Task: estimate the G0W0 from r2SCAN result for LiSiBO4 [I-4, #82].
Answer: least direct gap by G0W0 from r2SCAN 10.83 eV and excess of the least direct gap over the band gap by G0W0 from r2SCAN 0.55 eV

Task: estimate the G0W0 from r2SCAN result for Y2Ta2O7Cl2 [C2/m, #12].
Answer: least direct gap by G0W0 from r2SCAN 5.51 eV and excess of the least direct gap over the band gap by G0W0 from r2SCAN 0.29 eV

Q: What does G0W0 from r2SCAN give for Ca2YO2(PO4) [Cmc21, #36]?
A: The least direct gap by G0W0 from r2SCAN is 6.51 eV and the excess of the least direct gap over the band gap by G0W0 from r2SCAN is 0.04 eV.

Q: What does G0W0 from r2SCAN give for Sr2Ca9O11 [P-1, #2]?
A: The least direct gap by G0W0 from r2SCAN is 6.56 eV and the excess of the least direct gap over the band gap by G0W0 from r2SCAN is 0.27 eV.

Q: What does G0W0 from r2SCAN give for RbNaCO3 [P63/mmc, #194]?
A: The least direct gap by G0W0 from r2SCAN is 7.86 eV and the excess of the least direct gap over the band gap by G0W0 from r2SCAN is 0.00 eV.

Q: What does G0W0 from r2SCAN give for Ba3In2O5Se [P4/mmm] (start: r²SCAN)?
A: The least direct gap by G0W0 from r2SCAN is 2.09 eV and the excess of the least direct gap over the band gap by G0W0 from r2SCAN is 0.00 eV.

Q: What does G0W0 from r2SCAN give for NaLuO2 [R-3m, #166]?
A: The least direct gap by G0W0 from r2SCAN is 6.45 eV and the excess of the least direct gap over the band gap by G0W0 from r2SCAN is 0.00 eV.

Task: estimate the G0W0 from r2SCAN result for ordered Hg0.5Zn0.5O [R-3m, #166] (start: r²SCAN).
Answer: least direct gap by G0W0 from r2SCAN 2.31 eV and excess of the least direct gap over the band gap by G0W0 from r2SCAN 0.06 eV

Q: What does G0W0 from r2SCAN give for Ba2Be3B2O8 [R32, #155]?
A: The least direct gap by G0W0 from r2SCAN is 7.35 eV and the excess of the least direct gap over the band gap by G0W0 from r2SCAN is 0.04 eV.

Q: What does G0W0 from r2SCAN give for AlO(OH) [Pmn21]?
A: The least direct gap by G0W0 from r2SCAN is 9.47 eV and the excess of the least direct gap over the band gap by G0W0 from r2SCAN is 0.00 eV.

Task: estimate the G0W0 from r2SCAN result for Mg2(CN2)Cl2 [P-3m1].
Answer: least direct gap by G0W0 from r2SCAN 6.73 eV and excess of the least direct gap over the band gap by G0W0 from r2SCAN 0.03 eV

Task: estimate the G0W0 from r2SCAN result for BaSc2Se4 [Pnma, #62] (start: r²SCAN).
Answer: least direct gap by G0W0 from r2SCAN 2.28 eV and excess of the least direct gap over the band gap by G0W0 from r2SCAN 0.00 eV

Q: What does G0W0 from r2SCAN give for orthorhombic SiS2 [Ibam] (start: r²SCAN)?
A: The least direct gap by G0W0 from r2SCAN is 5.60 eV and the excess of the least direct gap over the band gap by G0W0 from r2SCAN is 0.37 eV.

Q: What does G0W0 from r2SCAN give for cubic cesium strontium chloride?
A: The least direct gap by G0W0 from r2SCAN is 8.43 eV and the excess of the least direct gap over the band gap by G0W0 from r2SCAN is 0.19 eV.

Q: What does G0W0 from r2SCAN give for layered α-lithium aluminum oxide?
A: The least direct gap by G0W0 from r2SCAN is 10.30 eV and the excess of the least direct gap over the band gap by G0W0 from r2SCAN is 0.12 eV.

Q: What does G0W0 from r2SCAN give for Na5(N3)Cl4 [C2/m] (start: r²SCAN)?
A: The least direct gap by G0W0 from r2SCAN is 7.83 eV and the excess of the least direct gap over the band gap by G0W0 from r2SCAN is 0.46 eV.

Q: What does G0W0 from r2SCAN give for SrSc2Se4 [Pnma, #62] (start: r²SCAN)?
A: The least direct gap by G0W0 from r2SCAN is 2.35 eV and the excess of the least direct gap over the band gap by G0W0 from r2SCAN is 0.00 eV.

Task: estimate the G0W0 from r2SCAN result for BaCl2·H2O [Pnma, #62].
Answer: least direct gap by G0W0 from r2SCAN 8.23 eV and excess of the least direct gap over the band gap by G0W0 from r2SCAN 0.00 eV

Q: What does G0W0 from r2SCAN give for Li2BaGeSe4 [I-42m] (start: r²SCAN)?
A: The least direct gap by G0W0 from r2SCAN is 2.99 eV and the excess of the least direct gap over the band gap by G0W0 from r2SCAN is 0.00 eV.
Experiment gives Li2BaGeSe4 (I-42m) a band gap of 2.4 eV (powder).

Task: estimate the G0W0 from r2SCAN result for calcite-type scandium borate.
Answer: least direct gap by G0W0 from r2SCAN 7.61 eV and excess of the least direct gap over the band gap by G0W0 from r2SCAN 0.00 eV

Task: estimate the G0W0 from r2SCAN result for Ca2GaTaO6 [P21/c, #14].
Answer: least direct gap by G0W0 from r2SCAN 6.82 eV and excess of the least direct gap over the band gap by G0W0 from r2SCAN 0.10 eV

Task: estimate the G0W0 from r2SCAN result for aluminum oxybromide [Pmmn, #59].
Answer: least direct gap by G0W0 from r2SCAN 7.36 eV and excess of the least direct gap over the band gap by G0W0 from r2SCAN 0.33 eV